First-principles data

Compound	Symmetry	Method	Volume per atom [A^3/atom]	measured
CrVO4-type titanium(III) orthophosphate	-	r2SCAN+U	11.3	volume 11.09 Å³/atom (diffraction)
CPdV2	R-3m, No. 166	DFT (r2SCAN)	11.8	-
Au2Ca5Sn	I4/mcm, No. 140	DFT (r2SCAN)	29.1	-
Hf4N3	C2/m, No. 12	DFT (r2SCAN)	13.2	-
CaInMgSc	F-43m, No. 216	DFT (r2SCAN)	25.3	-
CaSnGeCl6	P42nm	r2SCAN+rVV10	28.3	-
SrCa4Rh	Immm	DFT (r2SCAN)	38.1	-
La2Pd4Sn3Y	P-4m2, No. 115	DFT (r2SCAN)	23.6	-
BaAg9In2	R-3m	DFT (r2SCAN)	21.1	-
cobalt disulphide (CoS2)	Pnma, No. 62	DFT (r2SCAN)	14.6	CoS2 (Pa-3): volume 14.16 Å³/atom (295 K, diffraction)
Br6CuNaNp	P-31c, No. 163	r2SCAN+U+rVV10	29.2	-
AgHf2Sc2	I4/mmm, No. 139	DFT (r2SCAN)	21.9	-
Ta2IrPd	P4/mmm	DFT (r2SCAN)	16.0	-
GaHfTe	P4/nmm, No. 129	DFT (r2SCAN)	21.4	-
Dy3NpRb4S8	R-3m, No. 166	r2SCAN+rVV10	27.3	-
PrB6	Pm-3m	DFT (r2SCAN)	10.1	volume 10.00 Å³/atom (diffraction)
Cl6Fe2I	C2/c, No. 15	r2SCAN+U+rVV10	30.9	-
AgCl2F2	P4/mbm, No. 127	r2SCAN+rVV10	18.1	-
Mg3RhIn4	I4/mmm	DFT (r2SCAN)	20.3	-
Al2Zn3	P21/m, No. 11	DFT (r2SCAN)	15.1	-
Ca2Ga4PtZn3	P-4m2, No. 115	DFT (r2SCAN)	18.7	-
Pd5Sc3Zn	P63/mcm, No. 193	DFT (r2SCAN)	16.6	-
CsAlTe3	P21/c	r2SCAN+rVV10	39.3	-
C3H12BiCl3N6S3	Cc, No. 9	r2SCAN+rVV10	13.3	volume 14.00 Å³/atom (301 K, diffraction)
Dy2Fe17N3	R-3m, No. 166	DFT (r2SCAN)	12.4	-
RbNpTaO6	Imma	DFT (r2SCAN)	17.1	-
SrCoN3	Cmcm	DFT (r2SCAN)	13.5	-
GaInS2Se2Zn	P1, No. 1	DFT (r2SCAN)	24.4	-
AgCa3Ga3Sn2	P-62m, No. 189	DFT (r2SCAN)	23.4	-
GaCmI	P-3m1, No. 164	r2SCAN+rVV10	29.7	-
Rb3Ag2CrF9	P-3m1	r2SCAN+U	16.1	-
Cl2HgTl2	Cmcm, No. 63	r2SCAN+rVV10	28.4	-